DFT results

tetragonal SrCuAsH [P4/nmm]
functional: r2SCAN+rVV10
volume: 17.3 Å³/atom

tetragonal TiN3 [P4/nmm]
functional: r²SCAN
volume: 12.4 Å³/atom

rhombohedral BiInSe3 [R3m]
functional: r2SCAN+rVV10
volume: 27.2 Å³/atom

orthorhombic BaHfSe3 [Pbca]
functional: r2SCAN+rVV10
volume: 28.3 Å³/atom

LiCo4GaO8 [P63mc]
functional: r2SCAN+U
volume: 8.8 Å³/atom

tetragonal Li2Sr8O(O2)8 [I4/mmm]
functional: r²SCAN
volume: 13.4 Å³/atom

rhombohedral ordered ScInTe1.5Se0.5 [R3m]
functional: r²SCAN
volume: 29.5 Å³/atom

rhombohedral Li4FeH6 [R-3c]
functional: r2SCAN+rVV10
volume: 7.6 Å³/atom

trigonal CsCuO [P-3m1]
functional: r2SCAN+U
volume: 24.6 Å³/atom
measured: CsCuO (Ama2): volume = 25.60 Å³/atom (diffraction)

orthorhombic Bi2SeS2 [Pnma]
functional: r²SCAN
volume: 27.1 Å³/atom

tetragonal CuAu3Ga4Te8 [P-4]
functional: r2SCAN+rVV10
volume: 28.9 Å³/atom

γ-lithium iron(III) oxide
functional: r2SCAN+U
volume: 8.9 Å³/atom

tetragonal In4BiTe2 [I41/amd]
functional: r2SCAN+rVV10
volume: 32.4 Å³/atom

MgGe2O5 [Pmma]
functional: HSE
volume: 12.7 Å³/atom

orthorhombic CaSc2O4 (calcium scandate) [Imma]
functional: r²SCAN
volume: 13.2 Å³/atom
measured: CaSc2O4 (Pnma): volume = 12.20 Å³/atom (diffraction)

cubic CsBiInCl6 [F-43m]
functional: r²SCAN
volume: 34.7 Å³/atom

tetragonal Ga4GeTe4 [I-4]
functional: r2SCANh
volume: 29.2 Å³/atom

hexagonal La2CuSi3 [P-6m2]
functional: r²SCAN
volume: 21.5 Å³/atom

Ca2Pb2ZrTi3O12 [P1]
functional: r2SCANh
volume: 12.3 Å³/atom

Fe2SiO4 [Pnma]
functional: r2SCAN+U
volume: 11.1 Å³/atom
measured: volume = 11.01 Å³/atom (diffraction)

monoclinic MoO3 (molybdenum trioxide) [P2/c]
functional: r²SCAN
volume: 13.5 Å³/atom
measured: MoO3 (Pnma): volume = 12.68 Å³/atom (293 K, diffraction)

monoclinic Ta2Zn3Al14Ge [P21/m]
functional: r²SCAN
volume: 15.8 Å³/atom

RbCrVO3F3 [Pnma]
functional: r2SCAN+U
volume: 13.8 Å³/atom

rhombohedral PbNb2O6 (lead metaniobate) [R3m], nonmagnetic calculation
functional: r2SCAN+rVV10
volume: 14.0 Å³/atom